Simulation summary

Compound & Symmetry & System & Method & Result & experiment \\
\hline
ordered Hf$_{0.2}$Ti$_{0.8}$C & I4/m & neutral Hf-site vacancy, 40 atoms per supercell & optB88-vdW & DOS within ~0.4 eV of E$_{F}$ 0.237 states/eV per atom & - \\
ScAlGe & P4/nmm & neutral Al-on-Ge antisite, 24-atom cell & DFT (LDA) & DOS within ~0.4 eV of E$_{F}$ 0.510 states/eV per atom & - \\
HfTiAsP & P63mc & Se substituting for P, 1 in 8 & DFT-r2SCAN & DOS within ~0.4 eV of E$_{F}$ 0.350 states/eV per atom & - \\
AsNbOY & P4/nmm & neutral As-site vacancy, 32 atoms per supercell & r2SCAN+rVV10 & DOS within ~0.4 eV of E$_{F}$ 0.366 states/eV per atom & - \\
L12 Fe$_{3}$Ge & - & - & N12 & DOS within ~0.4 eV of E$_{F}$ 0.967 states/eV per atom; DOS spin polarization near E$_{F}$ -57.11 %; maximum atom-resolved spin moment 2.091 Bohr magnetons & ordered moment = 2.2 μB (for Fe, magnetization and Mossbauer spectroscopy) \\
FeSc$_{5}$Zn$_{4}$ & P4/mmm & - & DFT-HSE06 & DOS within ~0.4 eV of E$_{F}$ 0.503 states/eV per atom & - \\
NbPtRhZn & I$\bar{4}$m2 & neutral Rh on the Zn site, 32 atoms per supercell & DFT-HSE06 & DOS within ~0.4 eV of E$_{F}$ 0.273 states/eV per atom & - \\
potassium vanadium antimonide (KV$_{3}$Sb$_{5}$) & P6/mmm & - & mBEEF & DOS within ~0.4 eV of E$_{F}$ 0.576 states/eV per atom & - \\
Rh$_{3}$Ru$_{4}$ & P6$_{3}$/m & neutral Rh-site vacancy, 28 atoms per supercell & DFT-HSE06 & DOS within ~0.4 eV of E$_{F}$ 0.779 states/eV per atom & - \\
Ba$_{5}$Sb$_{3}$ & P6$_{3}$/mcm & neutral Sb interstitial, 32 atoms per supercell & DFT-r2SCAN & DOS within ~0.4 eV of E$_{F}$ 0.244 states/eV per atom & - \\
hexagonal zirconium monoxide & - & P-for-O substitution, site fraction 1/18 & DFT-PBEsol & DOS within ~0.4 eV of E$_{F}$ 0.108 states/eV per atom & - \\
La$_{2}$MgO$_{6}$V & R$\bar{3}$ & neutral O-site vacancy, 30 atoms per supercell & DFT-PBEsol & DOS within ~0.4 eV of E$_{F}$ 0.334 states/eV per atom; DOS spin polarization near E$_{F}$ 98.08 %; total spin magnetic moment of the cell 5 Bohr magnetons; maximum atom-resolved spin moment 1.260 Bohr magnetons & - \\
AlGa$_{2}$LaMg & I$\bar{4}$m2 & neutral Mg on the Ga site, 25 atoms per supercell & TM & DOS within ~0.4 eV of E$_{F}$ 0.395 states/eV per atom & - \\
vanadium digermanide (VGe$_{2}$) & Fmmm & - & DFT (LDA) & DOS within ~0.4 eV of E$_{F}$ 0.489 states/eV per atom & - \\
Nb$_{5}$Se$_{4}$ & I4/m & Lu-for-Nb substitution (12-fold site), site fraction 1/15 & r2SCAN+SOC & DOS within ~0.4 eV of E$_{F}$ 0.548 states/eV per atom & - \\
ZrNi2Sb & P63/mmc & Pd substituting for Ni, 1 in 16 & SOGGA & DOS within ~0.4 eV of E$_{F}$ 0.605 states/eV per atom & - \\